Computed values

According to r2SCAN, GaAlNSb [Pmc21] (remark: without LO-TO splitting) has a highest phonon wavenumber at q = 0 (without LO–TO splitting) of 727 1/cm. At the PBEsol level, scheelite-type SrMoO4 [I41/a] (+1.5% biaxial strain in the (001) plane) (remark: without LO-TO splitting) shows a highest phonon wavenumber at q = 0 (without LO–TO splitting) of 882 1/cm. As measured, unstrained SrMoO4 (I41/a) has a highest zone-centre phonon of 888 cm⁻¹ (spontaneous Raman). According to PET-OMat-S (machine-learned potential), Cs2HgBr [Cmcm] (remark: without LO-TO splitting) has a highest phonon wavenumber at q = 0 (without LO–TO splitting) of 72 1/cm. According to LDA, HfPtSSe3 [P3m1] (remark: without LO-TO splitting) has a highest phonon wavenumber at q = 0 (without LO–TO splitting) of 301 1/cm.